Ti6C3N2 [C2/m, No. 12] | r2SCAN meta-GGA | shear modulus: 171 GPa | Young's modulus: 410 GPa | Poisson ratio: 0.20 | density: 4.92 g/cm³ | hydrostatic bulk modulus: 228 GPa | universal anisotropy index: 0.00
ScNbB4 [P6/mmm, No. 191] | r2SCAN meta-GGA | shear modulus: 244 GPa | Young's modulus: 549 GPa | Poisson ratio: 0.12 | density: 5.27 g/cm³ | hydrostatic bulk modulus: 242 GPa | universal anisotropy index: 0.16
Sr3Ni4As4 [Immm, No. 71] | r2SCAN meta-GGA | shear modulus: 41.3 GPa | Young's modulus: 106 GPa | Poisson ratio: 0.28 | density: 6.21 g/cm³ | hydrostatic bulk modulus: 78.7 GPa | universal anisotropy index: 0.29
Sc2ZrO [Cmmm, No. 65] | r2SCAN meta-GGA | shear modulus: 59.2 GPa | Young's modulus: 149 GPa | Poisson ratio: 0.26 | density: 4.65 g/cm³ | hydrostatic bulk modulus: 101 GPa | universal anisotropy index: 0.65
HfTaNiP [P21/m] | r2SCAN meta-GGA | shear modulus: 113 GPa | Young's modulus: 287 GPa | Poisson ratio: 0.27 | density: 12.3 g/cm³ | hydrostatic bulk modulus: 208 GPa | universal anisotropy index: 0.30
Nb4CoSi [P4/mcc, No. 124] | r2SCAN meta-GGA | shear modulus: 108 GPa | Young's modulus: 275 GPa | Poisson ratio: 0.27 | density: 7.97 g/cm³ | hydrostatic bulk modulus: 200 GPa | universal anisotropy index: 0.02
Ba3Ir2Ga3 [Cmcm, No. 63] | r2SCAN meta-GGA | shear modulus: 14.2 GPa | Young's modulus: 38.2 GPa | Poisson ratio: 0.35 | density: 7.72 g/cm³ | hydrostatic bulk modulus: 36.7 GPa | universal anisotropy index: 0.93
VMoNi [P4/nmm] | r2SCAN meta-GGA | shear modulus: 98.0 GPa | Young's modulus: 258 GPa | Poisson ratio: 0.32 | density: 8.68 g/cm³ | hydrostatic bulk modulus: 237 GPa | universal anisotropy index: 0.11
carbon dioxide [Pa-3, No. 205] | r2SCAN+rVV10 | shear modulus: 6.2 GPa | Young's modulus: 16.0 GPa | Poisson ratio: 0.29 | density: 1.81 g/cm³ | hydrostatic bulk modulus: 12.7 GPa | universal anisotropy index: 0.25; vs measured: Young's modulus = 13.12 GPa (solid, 80 K), Poisson's ratio = 0.26 (80 K), density = 1.565 g/cm³ (solid, 193 K), bulk modulus = 8 GPa (from measured speeds of sound)
CaYCuSe3 [P2_1/m, No. 11] | r2SCAN meta-GGA | shear modulus: 24.9 GPa | Young's modulus: 64.6 GPa | Poisson ratio: 0.30 | density: 4.95 g/cm³ | hydrostatic bulk modulus: 52.9 GPa | universal anisotropy index: 1.6
SrRhSn [C2/m, No. 12] | r2SCAN meta-GGA | shear modulus: 24.9 GPa | Young's modulus: 63.3 GPa | Poisson ratio: 0.27 | density: 6.53 g/cm³ | hydrostatic bulk modulus: 45.2 GPa | universal anisotropy index: 0.90
Ba2ZnIrO6 [Fm-3m] | r2SCAN meta-GGA | shear modulus: 63.1 GPa | Young's modulus: 165 GPa | Poisson ratio: 0.30 | density: 7.86 g/cm³ | hydrostatic bulk modulus: 140 GPa | universal anisotropy index: 0.63
V5W7 [C2/m, No. 12] | r2SCAN meta-GGA | shear modulus: 91.9 GPa | Young's modulus: 247 GPa | Poisson ratio: 0.34 | density: 14.5 g/cm³ | hydrostatic bulk modulus: 265 GPa | universal anisotropy index: 0.37
AgTi3S6 [P-31c, No. 163] | r2SCAN meta-GGA | shear modulus: 26.9 GPa | Young's modulus: 69.0 GPa | Poisson ratio: 0.28 | density: 3.76 g/cm³ | hydrostatic bulk modulus: 47.6 GPa | universal anisotropy index: 3.3
Y2Pd4SnGe3 [P-4m2] | r2SCAN meta-GGA | shear modulus: 31.1 GPa | Young's modulus: 85.9 GPa | Poisson ratio: 0.38 | density: 8.20 g/cm³ | hydrostatic bulk modulus: 116 GPa | universal anisotropy index: 0.61
VOTe [Pmmn] | r2SCAN+rVV10 | shear modulus: 28.3 GPa | Young's modulus: 72.2 GPa | Poisson ratio: 0.28 | density: 6.14 g/cm³ | hydrostatic bulk modulus: 38.0 GPa | universal anisotropy index: 3.7
Ti2FeGa2 [I4_1/amd, No. 141] | r2SCAN meta-GGA | shear modulus: 83.8 GPa | Young's modulus: 201 GPa | Poisson ratio: 0.20 | density: 6.36 g/cm³ | hydrostatic bulk modulus: 112 GPa | universal anisotropy index: 0.07
cesium strontium chloride [P4/mbm, No. 127] | r2SCAN+rVV10 | shear modulus: 10.4 GPa | Young's modulus: 27.3 GPa | Poisson ratio: 0.31 | density: 3.14 g/cm³ | hydrostatic bulk modulus: 23.5 GPa | universal anisotropy index: 1.1
Ti3CuAl2C [Fd-3m, No. 227] | r2SCAN meta-GGA | shear modulus: 120 GPa | Young's modulus: 287 GPa | Poisson ratio: 0.20 | density: 4.78 g/cm³ | hydrostatic bulk modulus: 158 GPa | universal anisotropy index: 0.03
Ba2ZnSi3 [Fmmm] | r2SCAN meta-GGA | shear modulus: 43.9 GPa | Young's modulus: 105 GPa | Poisson ratio: 0.19 | density: 4.55 g/cm³ | hydrostatic bulk modulus: 56.3 GPa | universal anisotropy index: 0.08
SrMgAg2 [R-3m, No. 166] | r2SCAN meta-GGA | shear modulus: 18.1 GPa | Young's modulus: 46.6 GPa | Poisson ratio: 0.29 | density: 5.19 g/cm³ | hydrostatic bulk modulus: 34.9 GPa | universal anisotropy index: 0.37
LiMnTiF6 [P321, No. 150] | r2SCAN+U | shear modulus: 32.1 GPa | Young's modulus: 85.1 GPa | Poisson ratio: 0.33 | density: 3.58 g/cm³ | hydrostatic bulk modulus: 81.4 GPa | universal anisotropy index: 0.64; vs measured: density = 3.571 g/cm³ (trigonal, LiMnGaF6 type, X-ray density)
AgMnO2 [Cmcm, No. 63] | r2SCAN+U | shear modulus: 35.5 GPa | Young's modulus: 97.1 GPa | Poisson ratio: 0.37 | density: 6.41 g/cm³ | hydrostatic bulk modulus: 111 GPa | universal anisotropy index: 7.8
Zn9Mn3(PO4)8 [P-1, No. 2] | r2SCAN+U | shear modulus: 29.9 GPa | Young's modulus: 79.7 GPa | Poisson ratio: 0.33 | density: 3.85 g/cm³ | hydrostatic bulk modulus: 72.6 GPa | universal anisotropy index: 0.75